DFT results

Calculations on Ba3CoO6 (space group C2/m) with HSE12s yield a mean atomic volume of 15.8 Å3/atom.
Calculations on InCuSn2 (space group P4/mmm, no. 123) with DFT-PBEsol yield an elastic stiffness constant C33 of 63.48 GPa, an elastic stiffness constant C44 of 11.62 GPa, an isotropically averaged Drude plasma energy of 9.110 eV, an intraband plasma energy for polarisation parallel to the basal plane of 9.165 eV, a c-axis Drude plasma frequency of 8.999 eV and a direction-averaged resistivity scaling figure of merit (ρ_0λ) of 7.969 10⁻¹⁶ Ω m².
With DFT-HSE06, we obtain for InRhRuTi (space group F-43m, no. 216) a calculated band gap of 0.00 eV.
Experiment gives VLaO4 (P21/c) a volume of 13.91 Å³/atom (diffraction). Calculations on tetragonal VLaO4 (space group I4_1/amd, no. 141) with DFT-HSE06 yield a mean atomic volume of 15.1 Å3/atom.
With DFT-PBEsol, we obtain for AlGaSrS4 (space group P4/nbm, no. 125) an average electron effective mass of 0.37 m_e.
With DFT-PBEsol, we obtain for Ru2HfB2 (space group I4/mmm, no. 139) (pressure: 12 GPa) a mean atomic volume of 11.4 Å3/atom.
With DFT-r2SCAN, we obtain for Tl2RbCO3F (space group P2_1/m, no. 11) a mean atomic volume of 18.6 Å3/atom.
Calculations on NbPt2Cu (space group P4/mmm) with SOGGA yield a heat of formation of -0.30 eV per atom.
Calculations on AlPd2Mg (space group P4/mmm, no. 123) with LAK yield an electronic DOS in a window of about ±0.4 eV centered on the Fermi energy of 0.350 states/eV per atom.
Calculations on Mg2C (space group Fm-3m, no. 225) (under biaxial strain of +2.25% in the (110) plane) with DFT-PBEsol (remark: doubtful) yield a mean high-frequency relative permittivity of 9.197 and a mean long-wavelength refractive index of 3.033.
Calculations on MgB2C2 (space group Pnnm, no. 58) (pressure: 10 GPa) with DFT-r2SCAN yield a calculated direct gap E_g,dir of 2.092 eV.
Calculations on Co2SbAsTe2 (space group P2_1, no. 4) with DFT-r2SCAN yield a heat of formation of -0.16 eV per atom.
Calculations on LaCN2I (space group P2_1/m, no. 11) with DFT-HSE06 yield a calculated band gap of 3.17 eV.
With DFT (LDA), we obtain for Hg2SeS (space group P1, no. 1) a direction-averaged hole mass m_h (harmonic mean) of 0.845 m_e.
Calculations on Al4NP2Sb (space group P3m1, no. 156) (in the unit cell of Ga4NP2Sb) with DFT-r2SCAN yield an electronic DOS in a window of about ±0.2 eV centered on the Fermi energy of 0.086 states/eV per atom.
Calculations on GaIr2Hf (space group I4/mmm, no. 139) with HSE12s yield a mean atomic volume of 15.5 Å3/atom.
As measured, Au2Nb (P6/mmm) has a volume of 16.89 Å³/atom (diffraction). With DFT-PBEsol, we obtain for Au2Nb (space group P6/mmm, no. 191) a mean atomic volume of 16.8 Å3/atom.
With DFT-PBEsol, we obtain for Mo3Rh (space group Pm-3n) a lowest zone-center optical phonon frequency (negative if imaginary) of 102.5 cm^-1.
With DFT-HSE06, we obtain for Al2GaZr (space group I4/mmm, no. 139) an elastic stiffness constant C13 of 41.71 GPa, an elastic stiffness constant C33 of 219.9 GPa, an elastic stiffness constant C44 of 92.25 GPa, a Hill-averaged Poisson ratio of 0.182, a longitudinal sound velocity v_l (polycrystalline) of 6.690 km s⁻¹ and a S-wave velocity of the polycrystalline material of 4.172 km s⁻¹.
With HSE06+BSE, we obtain for Mg4S5O3 (space group R3, no. 146) a lowest direct exciton binding energy of 0.837 eV.
Calculations on YCsTeSe (space group R3m, no. 160) with HSEsol yield a calculated band gap of 2.08 eV.
With DFT-PBEsol, we obtain for Zn2Hg2SSe3 (space group R3m, no. 160) (remark: without LO-TO splitting) an ω_max(Γ) of 272 cm^-1.
Calculations on AlNaPH (space group P6_3mc, no. 186) with DFT-r2SCAN yield a mean atomic volume of 17.3 Å3/atom.
With DD-RSH-CAM, we obtain for Tl2ICl (space group Pm, no. 6) a calculated band gap of 2.67 eV.